wurtzite SZn, shear strain of +2.25% between the [1-100] and [0001] directions; HISS; calculated smallest direct gap: 3.965 eV; energy relative to the unstrained cell: 0.978 meV/atom; shear stress: 0.710 GPa; vs experiment: unstrained SZn (2H, P63mc): band gap 3.91 eV (2 K, gap at Gamma)
Sn2F3Br (Cmcm), on the lattice of Sn2F3I; r2SCAN; calculated smallest direct gap: 3.307 eV
tetragonal CuIn₃P₂Te₂ (P-4m2); r2SCAN; calculated smallest direct gap: 0.268 eV
rhombohedral AlTe (R-3m); LDA; calculated smallest direct gap: 1.278 eV
Pb4CdSTe4 (R-3m), +1.6% biaxial strain in the (0001) plane, other dimensions held; HSE06; calculated smallest direct gap: 1.102 eV; energy relative to the unstrained cell: 5.120 meV/atom; mean in-plane stress, positive in tension: 1.574 GPa
trigonal ordered WSe₁.₅Te₀.₅ (P3m1), +1.5% isotropic strain within the (0001) plane; GW (G0W0@PBEsol); calculated smallest direct gap: 1.306 eV
rhombohedral BaH₆Pd (R-3m), lattice parameters set to SrPdH₆ values; revTPSS; calculated smallest direct gap: 1.987 eV
orthorhombic Cu₂Se₃Si (Imm2), lattice parameters set to Cu₂SiS₃ values; HSE06; calculated smallest direct gap: 0.821 eV
hexagonal NaRbS₄Sc₂ (P-6m2); HSE06; calculated smallest direct gap: 3.560 eV
rhombohedral Ba₂LaSe₆Ta (R-3); r2SCAN; calculated smallest direct gap: 1.134 eV
In2Ga2AlP5 (Imm2); evGW0@r2SCAN; calculated smallest direct gap: 2.410 eV
tetragonal AsCaK (P4/nmm), lattice parameters set to KCaP values; r2SCAN; calculated smallest direct gap: 2.288 eV
tetragonal As₃Cu₄Mg₄P (I4mm); HSE06 (remark: doubtful); calculated smallest direct gap: 0.546 eV
cinnabar (HgS), -1.5% isotropic strain within the (10-10) plane; HSE06+D3(BJ); calculated smallest direct gap: 2.257 eV; vs experiment: unstrained HgS (P3121): band gap 2.1 eV (red form)
tetragonal Ba₂F₂Se (I4/mmm); LDA; calculated smallest direct gap: 2.907 eV
Sc2YAl2N5 (R3m), +1.5% biaxial strain in the (0001) plane; HISS; calculated smallest direct gap: 2.934 eV; energy relative to the unstrained cell: 8.010 meV/atom; mean in-plane stress, positive in tension: 7.875 GPa
rhombohedral Al₃As₅BGa (R3m); LDA; calculated smallest direct gap: 0.280 eV
AlInSbBi (Pmm2); HSE06; calculated smallest direct gap: 0.186 eV
rhombohedral AuLaO₂ (R-3m); HSE06; calculated smallest direct gap: 3.860 eV
tetragonal AgBS₂ (I-42d), -3% isotropic strain within the (001) plane; MGGAC; calculated smallest direct gap: 2.868 eV
rhombohedral Na₂O₆SeSi (R3), lattice parameters set to Na₂SiTeO₆ values; HSE06; calculated smallest direct gap: 4.291 eV
monoclinic Ag₂Ga₂S₃Te (C2), -1.5% isotropic strain within the (001) plane; r2SCAN; calculated smallest direct gap: 1.432 eV
rhombohedral Cl₆CsNa₂Sc (R3); PBEsol; calculated smallest direct gap: 4.101 eV
trigonal GaN₃Sc₂ (P-3m1), +1% isotropic strain within the (0001) plane; PBE0-1/3; calculated smallest direct gap: 4.617 eV
tetragonal rutile O₂Sn, shear strain of +3% between the [001] and [110] directions; MS2; calculated smallest direct gap: 1.382 eV; vs experiment: unstrained O2Sn (tetragonal, P42/mnm): band gap 3.6 eV
orthorhombic ordered Ga₀.₅Al₀.₅N (Pmmn), P = 2 GPa; r2SCAN; calculated smallest direct gap: 3.167 eV
cubic Be₂H₆Ru (Fm-3m); HSE06; calculated smallest direct gap: 3.925 eV; hole mass (harmonic mean over directions): 0.409 m_e
SrSi2-type BaSi₂, -1% isotropic strain within the (111) plane; HSE06; calculated smallest direct gap: 0.360 eV; energy relative to the unstrained cell: 2.244 meV/atom; mean in-plane stress, positive in tension: -1.451 GPa; vs experiment: BaSi2 (Pnma): smallest direct gap 1.39 eV (film, 500 nm, 295 K, direct absorption edge from photocurrent spectrum)
wurtzite CdS (P6₃mc), +1.5% isotropic strain within the (11-20) plane; LDA; calculated smallest direct gap: 0.759 eV; vs experiment: unstrained CdS (wurtzite, P63mc): band gap 2.42 eV (at Γ)
monoclinic Cl₄HgPbTl₂ (C2/m), -1% isotropic strain within the (100) plane; GW (G0W0@HSE06); calculated smallest direct gap: 4.012 eV
monoclinic Ag₂HgSe₃SiTe (Cm), +1.5% biaxial strain in (001), no Poisson relaxation; HSE06; calculated smallest direct gap: 0.804 eV; energy relative to the unstrained cell: 3.662 meV/atom; mean in-plane stress, positive in tension: 1.395 GPa
rhombohedral Se₂SnTe₂Zn₃ (R3m); rVV10; calculated smallest direct gap: 0.415 eV